formula  space group  system  functional  result  expt.
Li₃NaS₂Se₂Zr  Cmm2, no. 35  -  PET-MAD-S 1.6+D3(BJ) (machine-learned potential)  formation energy -1.48 eV per atom  -
Ca₃GeO  Imma, no. 74  ε_[100] = +2%, uniaxial  r2SCAN+D3(BJ)-ATM  volume 20.8 Å³ per atom  unstrained Ca3GeO (Pm-3m): volume = 21.14 Å³/atom (diffraction)